DFT results

PBEsol predicts that rock-salt InTe has a cell volume per atom of 29 Å³/atom. In experiments on it, the volume is 29.22 Å³/atom (diffraction).

r²SCAN gives Ti4MoRh3 (P4/mmm) a cell volume per atom of 15 Å³/atom.

EAM (force field) predicts that Cu$_{3}$Ti$_{4}$W (P4/mmm) (-3% biaxial strain in the (100) plane) has a cell volume per atom of 15 Å³/atom.

AM05 predicts that AuSO4 (I-4) has a cell volume per atom of 14 Å³/atom. When AuSO4 (Pbca) is measured, the volume is 14.71 Å³/atom (diffraction).

MACE-MPA-0 (machine-learned potential) predicts that GaO$_{3}$Ti (R3c) has a cell volume per atom of 11 Å³/atom.

PET-OMAD-S (machine-learned potential) gives HfGa2-type Al$_{2}$Ti (+1% biaxial strain in the (001) plane) a cell volume per atom of 16 Å³/atom. Measurements on unstrained Al2Ti (Cmmm) find a volume of 16.09 Å³/atom (diffraction).

PET-OMAD-S (machine-learned potential) gives LiPt$_{4}$Sc$_{5}$ (P4/mmm) a cell volume per atom of 18 Å³/atom.

PET-OMat-S (machine-learned potential) gives Ge$_{3}$Si$_{2}$Y$_{2}$ (C2/m) a cell volume per atom of 20 Å³/atom.